| Compound | Space group | System | Theory | Remark | Mean atomic volume [A^3/atom] | observed |
|---|---|---|---|---|---|---|
| Ag4Au2TaNbS8 | P-4m2 | -3% biaxial strain in the (001) plane | GGA-PBEsol | - | 24.6 | - |
| tetragonal ordered Sc<sub>0.25</sub>In<sub>0.25</sub>Al<sub>0.5</sub>N | P-4m2 | at p = 2.5 GPa | HSE | - | 12.4 | - |
| hexagonal Cu<sub>3</sub>Zr<sub>3</sub>SiGe<sub>2</sub> | P-62m | - | r²SCAN+D3(BJ) | - | 15.7 | - |
| orthorhombic Ti<sub>2</sub>BC | Amm2 | - | GGA-PBEsol | - | 9.6 | - |
| trigonal WNb<sub>2</sub> | P-3m1 | - | GGA-PBEsol | - | 16.7 | - |
| tetragonal Al<sub>2</sub>Co<sub>3</sub>Zr | P4/mmm | - | HSE | - | 12.6 | - |
| tetragonal Ga<sub>2</sub>PdCaSi | I4mm | - | HSE | - | 18.6 | - |
| orthorhombic Ni<sub>3</sub>MnCo<sub>4</sub>B<sub>4</sub> | Amm2 | - | GGA-PBEsol | - | 8.5 | - |
| RbTlGeCl5Br | Imm2 | - | GGA-PBEsol | - | 26.8 | - |
| rhombohedral Cd<sub>2</sub>Ir<sub>3</sub>Zr<sub>2</sub> | R-3m | under uniaxial strain of +2.4% in the [1-100] direction | r²SCAN | - | 19.0 | - |
| hexagonal ZnTi<sub>4</sub>C<sub>2</sub>S | P-6m2 | - | HSE | - | 13.0 | - |
| Gd3GaO | Pm-3m | -3.6% uniaxial strain along [001] | HSE12s | not the ground state | 21.7 | - |
| orthorhombic Li<sub>2</sub>SiS<sub>3</sub> | Cmc2<sub>1</sub> | at p = 2 GPa | r²SCAN+D3(BJ) | - | 18.3 | - |
| Mg2Cd4ZnS7 | R3m | - | PET-MAD-S 1.6+D3(BJ) (machine-learned potential) | - | 23.3 | - |
| monoclinic ordered Hf<sub>1.25</sub>Zr<sub>0.75</sub>O | Cm | - | N12 | - | 15.1 | - |
| Ag2Cu3Al2 | C2/m | -3% uniaxial strain along [001] | GGA-PBEsol | doubtful: it relaxed to a cell whose proportions differ from the given one's by over 8% | 13.8 | - |
| Cd2MnS3 | P63mc | - | r²SCAN+rVV10 | not the ground state | 24.0 | - |
| A15 Nb<sub>3</sub>Si | - | +3% isotropic strain within the (001) plane | r²SCAN | - | 17.2 | unstrained Nb3Si (Pm-3m): volume = 18.79 Å³/atom (diffraction) |
| orthorhombic Cs<sub>3</sub>H<sub>2</sub>F | Fmmm | - | DFT-LDA | - | 26.6 | - |
| MgO2 | Pa-3 | +1.5% uniaxial strain along [001] | HSE | - | 9.5 | - |
| rhombohedral AlAuSr<sub>2</sub> | R3m | - | HSE | - | 36.3 | - |
| tetragonal Pt<sub>3</sub>PdHf<sub>2</sub> | P4mm | - | r²SCAN+D3(BJ)+SOC | - | 16.8 | - |
| tetragonal Zr<sub>2</sub>Ti | I4/mmm | - | vdW-DF2 | - | 22.5 | - |
| orthorhombic ordered Ga<sub>0.5</sub>Al<sub>0.5</sub>As<sub>0.5</sub>Sb<sub>0.5</sub> | Pmm2 | at p = 3 GPa | PBEsol+D3 | - | 24.7 | - |